formula & symmetry & system & lab value & method & theoretical lowest direct bandgap [eV] \\
\hline
trigonal PdK₂C₂(112̄0) & P3̄m1, no. 164 & thickness t = 7.8 Å & bulk PdK2C2 (P-3m1): smallest direct gap 2.55 eV (powder, diffuse reflectance) & LDA & 0.937 \\
monoclinic BeSnS₂ & Cm, no. 8 & 2D form, 1-layer-thick film & - & PBE+D3(BJ) & 2.869 \\
orthorhombic Au₂O₃ & Fdd2, no. 43 & - & - & PW91 & 0.936 \\
trigonal ordered Mg₀.₅Zn₀.₅O & P3m1, no. 156 & - & Mg0.5Zn0.5O (alloy, P63mc): band gap 4.5 eV (film) & PBE & 1.804 \\
wurtzite GaP(101̄0) & - & thickness t = 13.4 Å & GaP (P63mc): band gap 2.19 eV (nanostructure, film, 10 K, photoluminescence excitation) & HSE06@PBE & 2.221 \\
trigonal BiI₃ & P3̄1m, no. 162 & 2D form, N = 2 layers & bulk BiI3 (R-3): smallest direct gap 1.96 eV (single crystal, spectroscopic ellipsometry) & LDA (VWN) & 2.288 \\
cubic Cs₂TeCl₆(111) & Fm3̄m, no. 225 & thickness t = 5.8 Å & - & HSE06@PBE & 3.692 \\
YAlO3 & R-3c & (11-20) surface, 8.0 Å film & - & HSE06@PBE & 5.511 \\